{"formula": "Al3AsSb2", "sg": "P3m1", "case": "at 2 GPa", "xc": "GGA-PBEsol", "calculated minimum direct energy gap [eV]": 0.473}
{"formula": "RbNaPH", "sg": "P3m1", "xc": "r2SCAN meta-GGA", "enthalpy of formation [eV/atom]": -0.4}
{"formula": "Sb3O4Br", "sg": "P4/mmm", "xc": "DFT-LDA", "hole effective mass mh* harmonically averaged over directions [m_e]": 1.288}
{"formula": "Ti2Al", "sg": "P63/mmc", "xc": "SCAN+rVV10", "enthalpy of formation [eV/atom]": -0.3}
{"formula": "Mg2Sc2MoWO8", "sg": "C2/m", "case": "+0.75% uniaxial strain along [010]", "xc": "HSE06 hybrid DFT", "remark": "not the ground state", "lowest zone-center optical phonon frequency (negative if imaginary) [1/cm]": -214.1}
{"formula": "Pd2AuIn2", "sg": "P3m1", "xc": "SG4", "atomic volume [Å³/atom]": 19}
{"formula": "CuAgGeS2Te", "sg": "Cm", "case": "+3% biaxial strain in the (010) plane", "xc": "mBJ", "calculated minimum direct energy gap [eV]": 0.683}
{"formula": "BaAu", "sg": "P63/mmc", "xc": "GGA-PBEsol", "electronic density of states near the Fermi level (within about 0.2 eV) [states/eV per atom]": 0.619, "Fermi velocity averaged over the Fermi surface [10⁵ m/s]": 4.947, "Voigt–Reuss–Hill shear modulus [GPa]": 15.42, "E_VRH [GPa]": 40.95, "stiffness matrix element C11 [GPa]": 56.73, "stiffness matrix element C12 [GPa]": 30.71}
{"formula": "Al2S2Se", "sg": "Cc", "case": "on the lattice of Ga2S2Se", "xc": "r2SCAN meta-GGA", "lowest zone-center optical phonon frequency (negative if imaginary) [1/cm]": 76.54, "average ε∞": 4.696, "orientationally averaged refractive index in the long-wavelength limit": 2.167}
{"formula": "HgTl2PbBr4", "sg": "C2/m", "case": "-1.5% biaxial strain in the (010) plane", "xc": "PET-OMat-S (machine-learned potential)", "atomic volume [Å³/atom]": 37}
{"formula": "Ga3Al4Sb7", "sg": "I-4m2", "xc": "GGA-PBEsol", "lowest zone-center optical phonon frequency (negative if imaginary) [1/cm]": 35.45}
{"formula": "TaRuIrCu", "sg": "Pmmm", "xc": "GGA-PBEsol", "atomic volume [Å³/atom]": 14}
{"formula": "NbW2CN2", "sg": "Cm", "xc": "HSEsol", "calculated band gap Eg [eV]": 0.0}
{"formula": "SrLaPSe", "sg": "R3m", "case": "+0.8% biaxial strain in the (0001) plane", "xc": "vdW-DF2", "atomic volume [Å³/atom]": 32}
{"formula": "NiCu2Al3", "sg": "Cmmm", "xc": "HSE06 hybrid DFT", "remark": "doubtful: it includes the strain energy of another functional's geometry", "enthalpy of formation [eV/atom]": -0.4}
{"formula": "Ti4V4C3N", "sg": "I4mm", "xc": "r2SCAN meta-GGA", "calculated density [g/cm3]": 5.389, "mean distance to the closest neighbouring atom [Å]": 2.013, "unit-cell parameter a [Å]": 4.337, "lattice constant c [Å]": 14.59, "first-shell ⟨d⟩ at the V site [Å]": 1.970}
{"formula": "MgHfAu4Zn2", "sg": "P4/mmm", "xc": "r2SCAN meta-GGA", "enthalpy of formation [eV/atom]": -0.4}
{"formula": "Hf3Ga5", "sg": "Pmmm", "xc": "BLYP", "atomic volume [Å³/atom]": 19}
{"formula": "Pb2ZnO2I2", "sg": "C2/m", "case": "on the lattice of Pb2CdO2I2", "xc": "HSE06 hybrid DFT", "calculated band gap Eg [eV]": 3.2}
{"formula": "PtAu2", "sg": "C2/m", "case": "-2.4% uniaxial strain along [100]", "xc": "GGA-PBEsol", "lowest zone-center optical phonon frequency (negative if imaginary) [1/cm]": 77.03}
{"formula": "CaMgZnWO6", "sg": "R3", "xc": "PET-OMAD-S (machine-learned potential)", "Voigt–Reuss–Hill shear modulus [GPa]": 51.29, "E_VRH [GPa]": 136.8, "stiffness matrix element C11 [GPa]": 236.7, "stiffness matrix element C12 [GPa]": 110.9, "stiffness matrix element C13 [GPa]": 85.92, "stiffness matrix element C33 [GPa]": 203.6}
{"formula": "Ti3Sn", "sg": "Pm-3n", "xc": "rev-vdW-DF2", "enthalpy of formation [eV/atom]": -0.3}
{"formula": "Ni3Zn3Ga", "sg": "R-3m", "xc": "rev-vdW-DF2", "remark": "doubtful", "electronic density of states near the Fermi level (within about 0.2 eV) [states/eV per atom]": 0.357}
{"formula": "hexagonal-diamond Ge", "case": "+2.4% biaxial strain in the (11-20) plane, other dimensions held", "xc": "r2SCAN meta-GGA", "remark": "without LO-TO splitting", "highest phonon wavenumber at q = 0 (without LO–TO splitting) [1/cm]": 284, "experiment": "unstrained Ge (4-layer polytype, P63/mmc): highest zone-centre phonon 299 cm⁻¹ (powder, Raman)"}